Computed values

Experiment gives MgO3Zn2 (alloy, P63mc) a band gap of 3.99 eV (film, optical transmission). MgO3Zn2 (space group Cmc21, #36) was studied in DFT (PBEsol), where its calculated E_gap equals 1.34 eV.
BaGa2Sn2Sr (space group P4mm, #99) (keeping the BaSrGa2Al2 lattice) was studied in DFT (PBEsol), where its calculated E_gap equals 0.00 eV.
Within HISS, NiOZr3 (space group Cmcm, #63) (biaxial ε∥ = -1%, (001) plane) is found to have a calculated E_gap of 0.00 eV.
Ga2Mg2S3Te2 (space group P-3m1, #164) (keeping the Mg2Al2S3Te2 lattice) was studied in r2SCAN+D3(BJ), where its calculated E_gap equals 1.61 eV.
Within HSE06 hybrid DFT, Ca3ZnO4 (space group Cmmm) (-0.8% uniaxial strain along [001]) is found to have a calculated E_gap of 4.64 eV.
Within optB88-vdW, C2HfMo3N2 (space group P-3m1, #164) is found to have a calculated E_gap of 0.00 eV.
In4As3N (space group Pm-3m) was studied in HSE06 hybrid DFT, where its calculated E_gap equals 0.00 eV.
Experimentally, unstrained BrNa (Fm-3m) has a band gap of 7.7 eV (single crystal). rock-salt BrNa (uniaxial [110] strain of +2%, laterally clamped) was studied in GW (G0W0@PBE), where its calculated E_gap equals 6.65 eV.
Within r2SCAN meta-GGA, NiSi2 (space group Fm-3m) (+2% biaxial strain in the (001) plane) is found to have a calculated E_gap of 0.00 eV.
AuNd2Si2Zn (space group P-6m2, #187) (at p = 6 GPa) was studied in r2SCAN meta-GGA, where its calculated E_gap equals 0.00 eV.
AgMg2Ti3 (space group P4/mmm, #123) was studied in WC, where its calculated E_gap equals 0.00 eV.
Within PBE0, BaCa2O6Se (space group R-3, #148) (+2% biaxial strain in (0001), no Poisson relaxation) is found to have a calculated E_gap of 5.10 eV.
Within DFT-LDA, CdS3SeZn3 (space group R3m, #160) is found to have a calculated E_gap of 1.24 eV.
Within r2SCAN meta-GGA, PtSi2 (space group Fm-3m, #225) is found to have a calculated E_gap of 0.00 eV.
Within vdW-DF3-opt2, Cd4Zn3S5Te2 (space group R3m) (at 3 GPa) is found to have a calculated E_gap of 0.00 eV.
Within DD-RSH-CAM, MgNaAgSnS4 (space group I-4) (+1.6% uniaxial strain along [001]) is found to have a calculated E_gap of 3.35 eV.